Formula  Space group  System  Method  Result  expt.
CdZnSeTe  P3m1  -4.5% uniaxial strain along [1-100]  HSE06+D3(BJ)  theoretical electronic band gap 1.39 eV  -
monoclinic Ta2Nb2CrN5  C2/m  -  DFT (PBE)  theoretical electronic band gap 0.00 eV  -
Al2Cu  C2/m  -0.5% biaxial strain in the (001) plane  DFT (PBE)  atomic volume 14.6 Å³/atom  unstrained Al2Cu (I4/mcm): volume 14.96 Å³/atom (diffraction)
orthorhombic In2Ga2SeTe3  Pmm2  [001], [100] shear strain component = +3%  r2SCAN meta-GGA  electronic density of states near the Fermi level (within about 0.2 eV) 0.399 states/eV per atom; total energy per atom referenced to zero strain 1.373 meV per atom; shear stress τ 0.516 GPa  -